formula, space group, expt., theory, volume [Å³ per atom]
Rb4TlLa3S8, R-3m, -, r2SCAN+rVV10, 29.5
Pd6PtBi, P4/mmm, -, DFT-r2SCAN, 16.0
monoclinic CaEu2Cu2O6, "C2/c, monoclinic", volume 12.38 Å³/atom (diffraction), r2SCAN+U, 12.5
BaAg2PuCl8, P-1, -, r2SCAN+U, 29.9
cubic Rb2CaPuO6, "Fm-3m, cubic", -, DFT-r2SCAN, 16.1
tetragonal ScPd9Au2, "P4/mmm, tetragonal", -, DFT-r2SCAN, 15.6
monoclinic TlYTe2O8, "C2/c, monoclinic", -, DFT-r2SCAN, 13.3
monoclinic Cr4Mn, "C2/m, monoclinic", -, DFT-r2SCAN, 13.5
Ba2Pd4Al3, Cmce, -, DFT-r2SCAN, 20.9
monoclinic K2CdHfS4, "P2/m, monoclinic", -, DFT-r2SCAN, 23.9
Am5Tc2O12, C2/m, -, DFT-r2SCAN, 14.0
tetragonal V15MoFe4, "P4/mmm, tetragonal", -, DFT-r2SCAN, 12.9